First-principles data

formula  space group  case  theory  remark  largest spin moment on one atom [μB]  observed
trigonal RuAgCu2  #156  (11-20)-oriented surface, t_film = 8.0 Å  BEEF-vdW  doubtful  0.602  -
ilmenite-type nickel(II) titanate  -  -  LDA+U  not the ground state  1.711  ordered moment = 2.25 μB (powder, for Ni, neutron diffraction)